Computed values

crystal; symmetry; system; functional; remark; result; experimental value
AlGaPBi; Cc; -; MACE-MPA-0 (machine-learned potential); -; lowest ω_opt(Γ) (< 0 if imaginary) 60.39 cm^-1; -
MnTiTe4; P-3m1; under 2 GPa pressure; DFT-LDA; -; volume per atom 24 Å^3/atom; -
OsSr2O6; P-3; -; r2SCAN+D3(BJ); without LO-TO splitting; highest phonon wavenumber at q = 0 (without LO–TO splitting) 827 cm^-1; -
ordered In0.2Al0.8P0.4Sb0.6; Cm; -; PET-OMat-S (machine-learned potential); -; bulk elastic modulus 55 GPa; -
Sn2AsS; R-3m; -2.4% [11-20] uniaxial strain; HISS; -; "density of states within about 0.2 eV of the Fermi energy 0.381 states/eV per atom; avg. Fermi velocity vF 7.976 10⁵ m/s; uniaxial stress (tension positive) -1.177 GPa"; -
InLaS2; P63/mmc; -; DFT-LDA; -; calculated band gap Eg 1.4 eV; -
ordered Ba0.25Sr0.5Ca0.25O; Cmmm; -; DD-r2SCANH; -; calculated band gap Eg 5.4 eV; -
CdMn4Se4Te; Cm; -; GGA-PBEsol; not the ground state; avg. NN distance at the Mn site (4 neighbors) 2.565 angstrom; -
CaC2; P42/mnm; -; DFT-LDA; -; calculated band gap Eg 1.5 eV; -
layered hexagonal MoMgN2; -; +0.8% [11-20] uniaxial strain; r²SCAN; -; "lattice constant a 2.912 angstrom; c-axis lattice parameter 10.51 angstrom; crystal density 6.348 g cm⁻³; mean nearest-neighbour (NN) spacing 2.123 angstrom; shortest bond length from N to its first coordination sphere 2.116 angstrom; first-shell N bond distance (max.) 2.154 angstrom"; unstrained MoMgN2 (P63/mmc): a = 2.924 Å (powder XRD)
MgK2C2O6; R-3m; -; GW (G₀W₀@PBEsol); -; calculated band gap Eg 7.4 eV; -
AlCuCoTi; Pmmm; -; r²SCAN; -; formation energy from the elements -0.3 eV per atom; -